First-principles data

2H-MoTe₂, -0.75% biaxial strain parallel to (0001); GLLB-SC; directionally averaged hole effective mass (harmonic mean): 0.732 m_0
WMoTe4 in P-6m2; rVV10 (remark: doubtful); directionally averaged hole effective mass (harmonic mean): 1.374 m_0
AlScInN₃ in C2/c, #15, C2 ordering, 71% unlike pairs; DFT (PBEsol) (remark: doubtful); directionally averaged hole effective mass (harmonic mean): 0.591 m_0
WMo₃O₁₂ in Pm, #6; DFT (r2SCAN); directionally averaged hole effective mass (harmonic mean): 1.749 m_0
Ge₂SSe in Cc, #9; WC; directionally averaged hole effective mass (harmonic mean): 0.413 m_0
Sn2Ge2P2IBr, sheet, -1.5% biaxial strain in its plane; DFT (PBE); directionally averaged hole effective mass (harmonic mean): 0.343 m_0
GeSb₂Se₄ in R3m, #160; DFT (r2SCAN) (remark: doubtful: the gap is so narrow that the bands may be inverted); directionally averaged hole effective mass (harmonic mean): 0.193 m_0
Ge₂SnTiO₆ in R3m, #160; DFT (PBE); directionally averaged hole effective mass (harmonic mean): 2.236 m_0; Hill-averaged shear modulus G_H: 36.17 GPa; Young's modulus (Voigt–Reuss–Hill average): 97.85 GPa; elastic stiffness constant C11: 213.0 GPa; elastic stiffness constant C12: 120.2 GPa
AlBN2 in Pmma, at 1.5 GPa; rev-vdW-DF2 (remark: doubtful); directionally averaged hole effective mass (harmonic mean): 1.986 m_0
Li8SnO6 in R-3, at 9 GPa; DFT (PBE) (remark: doubtful); directionally averaged hole effective mass (harmonic mean): 1.864 m_0
ZnSnO2 in P21/m; LDA (VWN); directionally averaged hole effective mass (harmonic mean): 1.278 m_0
2H-WSe₂, +3% shear, axes [1-100] and [0001]; DFT (PBEsol); directionally averaged hole effective mass (harmonic mean): 0.831 m_0; vs measured: WSe2 (monolayer, P63/mmc): hole mass = 0.45 m_e (monolayer, temperature dependence of Shubnikov-de Haas oscillation amplitude)
Y₂TaNbO₈ in C2, #5, +2% biaxial strain parallel to (001); DFT (PBE); directionally averaged hole effective mass (harmonic mean): 1.863 m_0
CdZnGeO₄ in Imma, #74, in the CdZnSnO₄ lattice; DFT (PBE); directionally averaged hole effective mass (harmonic mean): 1.206 m_0
Y5LuTa2O14 in C2/m; DFT (PBE); directionally averaged hole effective mass (harmonic mean): 2.241 m_0
LaSc₃B₄O₁₂ in R32, #155, in the LaFe₃B₄O₁₂ lattice; DFT (PBEsol); directionally averaged hole effective mass (harmonic mean): 1.345 m_0
chalcopyrite AgAlTe₂; SCAN; directionally averaged hole effective mass (harmonic mean): 0.289 m_0
willemite-II Si₃N₄ in I-43d, #220; DFT (PBEsol) (remark: doubtful); directionally averaged hole effective mass (harmonic mean): 1.311 m_0
B₄N₃P in Imm2, #44; DFT-LDA (remark: doubtful); directionally averaged hole effective mass (harmonic mean): 0.451 m_0
Ga₅P₂As₃ in I-4m2, #119, -1% [100] uniaxial strain; DFT (PBE); directionally averaged hole effective mass (harmonic mean): 0.110 m_0; total energy per atom referenced to zero strain: 0.907 meV atom⁻¹; uniaxial stress σ (positive in tension): -1.177 GPa
SiO₂ in Ima2, #46, biaxially strained by +1.5% in the (001) plane, cell otherwise fixed; DFT (r2SCAN) (remark: doubtful); directionally averaged hole effective mass (harmonic mean): 4.445 m_0
PbGa2O4 in Cc, -0.75% biaxial strain in the (001) plane; DFT (PBE) (remark: doubtful); directionally averaged hole effective mass (harmonic mean): 2.485 m_0
Cd₂Sc₂InGaO₈ in C2/m, #12; rev-vdW-DF2 (remark: doubtful); directionally averaged hole effective mass (harmonic mean): 1.608 m_0
SrAg₄SnO₄ in C2, #5; DFT (PBE); directionally averaged hole effective mass (harmonic mean): 1.674 m_0
YNbO4 in P-4m2; revPBE; directionally averaged hole effective mass (harmonic mean): 1.751 m_0
thenardite (Na2SO4) in Fddd, +1.5% biaxial strain in the (001) plane; RPBE (remark: doubtful); directionally averaged hole effective mass (harmonic mean): 6.088 m_0
H₂CdGeO₄ in Pm, #6, -3% biaxial strain parallel to (001); PBE+D3(BJ); directionally averaged hole effective mass (harmonic mean): 1.481 m_0
paraelectric LiNbO₃ in R-3c, #167, pressure: 3 GPa; DFT (PBEsol) (remark: doubtful); directionally averaged hole effective mass (harmonic mean): 1.723 m_0
MgCd₄Se₂Te₃ in I-4m2, #119, +0.75% [110] uniaxial strain; DFT (PBEsol); directionally averaged hole effective mass (harmonic mean): 0.210 m_0; total energy per atom referenced to zero strain: 0.120 meV atom⁻¹; uniaxial stress σ (positive in tension): 0.197 GPa
CaZnC2O6 in R-3; DFT (PBEsol); directionally averaged hole effective mass (harmonic mean): 2.200 m_0
GaAl₂Sb₃ in I-4m2, #119, +1% [001] uniaxial strain; DFT (r2SCAN); directionally averaged hole effective mass (harmonic mean): 0.155 m_0
InGa2Al2As5 in I-4m2; DFT (PBEsol); directionally averaged hole effective mass (harmonic mean): 0.113 m_0